First-principles data

compound; space group; case; functional; remark; result; experiment
Rb2ZnS2; Ibam; -; r2SCAN0; -; computed direct band gap 4.636 eV; -
Th4N2Bi2SO; C222; -; PBEsol; doubtful: the gap is so narrow that the bands may be crossed or inverted; computed direct band gap 0.134 eV; -
MgGeAl2In2S8; Cm; -; HSE06; -; computed direct band gap 2.017 eV; -
CsKSe; P4/nmm; at the lattice parameters of CsTlSe; SCAN; -; computed direct band gap 2.607 eV; -
tetragonal calcium titanium oxide; I4/mcm; +2.4% uniaxial deformation along [100], cell otherwise fixed; evGW@r2SCAN; -; computed direct band gap 4.862 eV; unstrained CaTiO3 (orthorhombic perovskite, Pnma): smallest direct gap 3.5 eV (Gamma-Gamma, approximate)
Ag3P11; Cm; at 3 gigapascals; r2SCAN; -; computed direct band gap 1.397 eV; -
ordered Mg0.25Hg0.75S; R3m; -; TM; -; computed direct band gap 0.187 eV; -
Lu2SeO5; Aem2; -; r2SCAN+D3(BJ); -; computed direct band gap 3.387 eV; -
SrPb5Te6; C2/m; (001) biaxial strain, ε = +3%; r2SCAN; -; computed direct band gap 1.361 eV; -
orthorhombic AgCNS; Pnnm; uniaxially strained by +2% along [001]; rSCAN; -; computed direct band gap 2.707 eV; -
Ca3SiO; Imma; uniaxially strained by -2% along [100]; HSE06; -; "computed direct band gap 0.554 eV; E_strained − E_unstrained 3.580 meV atom⁻¹; uniaxial stress (tension positive) -2.675 GPa"; unstrained Ca3SiO (Imma): band gap 0.87 eV (powder, diffuse reflectance)
Zn5CdSiO8; Immm; -; HSE06; -; "computed direct band gap 2.430 eV; median photon energy of the optical transitions 10.97 eV"; -
SnGe5SeTe5; Cm; +3% uniaxial deformation along [001], cell otherwise fixed; mBJ; -; computed direct band gap 0.874 eV; -
Ge4SiC3; Pmm2; -; LDA; -; computed direct band gap 0.581 eV; -
GaCuO2; R-3m; at the lattice parameters of AuCuO2; HSE06; -; computed direct band gap 2.020 eV; unstrained GaCuO2 (Pna21): band gap 1.47 eV (powder, diffuse reflectance absorption edge)
GeHfO3; P4mm; -; sX-LDA; -; "computed direct band gap 3.433 eV; median photon energy of the optical transitions 7.595 eV"; -